Simulation summary

As measured, ZrB2 (P6/mmm) has a volume of 10.18 Å³/atom (diffraction). AlB2-type zirconium diboride was studied in DFT-PBEsol, where its volume equals 10.1 Å^3/atom. Within DFT-PBE, ordered Sn$_{0.4}$Si$_{0.6}$ [R-3m, #166] is found to have a volume of 26.5 Å^3/atom. Within DFT-r2SCAN, Ba$_{2}$SrIrO$_{6}$ [Fm-3m, #225] (under uniaxial strain of -3% in the [001] direction, other dimensions fixed) (remark: not the ground state) is found to have a maximum site-projected spin moment of 1.646 μB. Within rev-vdW-DF2, MnTiO$_{2}$Br$_{2}$ [Pmm2, #25] ([100] axis strained uniaxially by -1%) is found to have a maximum site-projected spin moment of 4.298 μB, an energy relative to the unstrained structure of 0.767 meV per atom and a uniaxial stress σ (positive in tension) of -1.246 GPa. ordered ScGe$_{0.5}$Sn$_{0.5}$O$_{3}$ [R3, #146] was studied in DFT-r2SCAN, where its average electron effective mass equals 0.83 m₀. Ta$_{2}$WAl$_{9}$ [Fmmm, #69] was studied in DFT-PBE, where its DOS near E$_{F}$ (about ±0.4 eV) equals 0.289 states/eV per atom. Within rSCAN, ordered Al$_{0.75}$Ga$_{0.25}$P [P-43m, #215] is found to have a volume of 20.4 Å^3/atom. Within SevenNet-l3i5 (machine-learned potential), NiSn [Pm-3m, #221] is found to have an elastic constant C$_{11}$ of 93.41 GPa, an elastic constant C$_{12}$ of 83.73 GPa and an elastic constant C$_{44}$ of -5.10 GPa.